When ordered AlP₀.₂₅As₀.₅Sb₀.₂₅ (P-42m, No. 111) is calculated with SCAN+rVV10, the direction-averaged hole mass mh (harmonic mean) is 0.259 m0. When ordered Sc₂Hf₀.₅Zr₀.₅In (I4/mmm, No. 139) is calculated with HSE06 hybrid DFT, the density of states N(E) averaged over approximately EF ± 0.4 eV is 0.714 states/eV per atom, the arithmetic mean of the Voigt and Reuss shear moduli is 48.15 GPa, the Hill-averaged Young's modulus is 119.6 GPa, the maximum zone-centre vibrational frequency of the computational cell is 242.3 cm-1, the mixing enthalpy with respect to P4/mmm Sc₂ZrIn and P4/mmm Sc₂HfIn is 0.239 meV per atom and the Poisson's ratio from the Hill-averaged bulk and shear moduli is 0.242. We ran HSEsol on La₂Cu (R-3m, No. 166) and found that its calculated energy gap is 0.00 eV. When SbSeCl (C2/m, No. 12) (+1% biaxial strain in the (100) plane) is calculated with TASK, the calculated Eg (direct) is 2.268 eV. We ran DFT-LDA on ZrHfMo (P3m1, No. 156) and found that its calculated energy gap is 0.00 eV. We ran HSE06+BSE on BSiAsN₄ (R3, No. 146) and found that its binding energy of the lowest zero-momentum exciton is 1.098 eV, its energy of the first bright exciton is 4.561 eV and its refractive index at λ = 589 nm from the Bethe–Salpeter equation is 2.033. When Nb₃Cu (Pm-3n, No. 223) is calculated with MS2, the density of states N(E) averaged over approximately EF ± 0.2 eV is 1.327 states/eV per atom. When r-BN (R3m) (-1% uniaxial strain along [11-20]) is calculated with rev-vdW-DF2, the calculated energy gap is 4.03 eV. Measurements on unstrained BN (3-layer polytype, R3m) find an optical gap of 5.95 eV (8 K, micro-photoluminescence). We ran DFT-LDA on In2GaTeSe2 (P3m1) (+0.8% uniaxial strain along [11-20]) and found that its calculated Eg (direct) is 0.163 eV. When Pt2Cu2InSn (I4mm) is calculated with DFT (PBEsol), the density of states N(E) averaged over approximately EF ± 0.2 eV is 0.348 states/eV per atom, the arithmetic mean of the Voigt and Reuss shear moduli is 45.02 GPa, the Hill-averaged Young's modulus is 122.8 GPa, the elastic constant C11 is 185.4 GPa, the elastic constant C12 is 131.1 GPa and the elastic constant C13 is 135.2 GPa. We ran r2SCAN meta-GGA on PdNiB₂ (Pmn2₁, No. 31) and found that its room-temperature resistivity is 29.1 micro-ohm cm. We ran DFT (PBEsol) on ordered Cd₀.₂Hg₀.₈S (I-4, No. 82) and found that its elastic constant C44 is 24.54 GPa, its Poisson's ratio from the Hill-averaged bulk and shear moduli is 0.379, its polycrystalline longitudinal sound velocity is 3.399 km/s, its speed of sound (shear waves, polycrystal) is 1.502 km/s and its Debye temperature derived from elastic moduli is 172.1 K.